Calculated properties

With HSE, we obtain for Mg4SSe2Te in R3m a volume per atom of 27.1 A^3/atom.

Calculations on cubic spinel Ge3N4 (-2% uniaxial strain parallel to [001]) with r²SCAN yield a volume per atom of 9.8 A^3/atom.

Calculations on CuAl5 in P-62m with HISS yield a volume per atom of 15.5 A^3/atom.

With CAM-B3LYP+SOC, we obtain for HfThBr8 in I-4m2 a volume per atom of 31.2 A^3/atom.

Calculations on Pd2AuSn in Fm-3m with LDA yield a volume per atom of 16.2 A^3/atom.

With PET-OMAD-S (machine-learned potential), we obtain for GaAl5P5As in Cm ((001) biaxial strain, ε = -2%) a volume per atom of 20.2 A^3/atom.

With GGA-PBEsol, we obtain for CsHO in Cmc2_1 a volume per atom of 17.5 A^3/atom.

With HSE, we obtain for GdSnN in P4/nmm (at 1 GPa) a volume per atom of 22.4 A^3/atom.

With rMS-RPBEl, we obtain for Sr2Zn4AlInSi2 in C2 a volume per atom of 20.8 A^3/atom.

With Stillinger-Weber (force field), we obtain for Cd3HgS3Se in R3m a volume per atom of 25.6 A^3/atom.

Calculations on Y4RuCu3 in P4/mmm with r²SCAN yield a volume per atom of 20.5 A^3/atom.

With optB88-vdW, we obtain for SnSe2 in P-4m2 a volume per atom of 31.7 A^3/atom. When SnSe2 (P-3m1) is measured, the volume is 25.74 Å³/atom (diffraction).

With r²SCAN, we obtain for Mg4Bi2AsPO12 in Amm2 a volume per atom of 12.7 A^3/atom.

Calculations on BaRh2In in R-3m with MS-PBEl yield a volume per atom of 26.1 A^3/atom.

With r2SCAN+D3(BJ), we obtain for MgBiSbF8 in Cm a volume per atom of 14.0 A^3/atom.

Calculations on TlP in I4/m (under 1 GPa pressure) with GGA-PBEsol yield a volume per atom of 24.5 A^3/atom.

Calculations on Fr2MnCdBrCl5 in Cm with HSE yield a volume per atom of 32.8 A^3/atom.

With LDA, we obtain for InAl4P4As in R3m a volume per atom of 21.5 A^3/atom.

Calculations on AgAlSnS4 in I-4 with r²SCAN yield a volume per atom of 24.2 A^3/atom.

Calculations on YGaAl2N4 in Pmm2 with r²SCAN yield a volume per atom of 12.3 A^3/atom.

With BEEF-vdW, we obtain for LaIn2BiTe4 in P2/m (+3.6% biaxial strain in the (001) plane) a volume per atom of 39.0 A^3/atom.

With HSE, we obtain for SrAgIn in Imm2 a volume per atom of 28.1 A^3/atom.

With PBEsol+D3(BJ), we obtain for InGa2Al3As6 in P3m1 a volume per atom of 23.0 A^3/atom.

With r²SCAN, we obtain for V3Pd2 in I4/mmm a volume per atom of 13.9 A^3/atom.

With MACE-MPA-0 (machine-learned potential), we obtain for BaMgCu2Si2 in P-3m1 a volume per atom of 20.1 A^3/atom.

Calculations on PbHgSe2 in P3m1 with SevenNet-l3i5 (machine-learned potential) yield a volume per atom of 35.4 A^3/atom.

With HSE, we obtain for Ti2Mg in C2/m a volume per atom of 18.8 A^3/atom.

Calculations on TiIrAl2 in Cmmm with MS0 yield a volume per atom of 14.9 A^3/atom.

Calculations on NiSi2 in Pnnm with LDA yield a volume per atom of 13.0 A^3/atom. In experiments on NiSi2 (Fm-3m), the volume is 13.17 Å³/atom (diffraction).

Calculations on Ba2MgTe2I2 in I4/mmm with r²SCAN yield a volume per atom of 40.3 A^3/atom.

Calculations on SrPbHf2S6 in Imm2 with GGA-PBEsol yield a volume per atom of 22.9 A^3/atom.

With GGA-PBEsol, we obtain for Ir4CuPd5 in P2/m a volume per atom of 14.1 A^3/atom.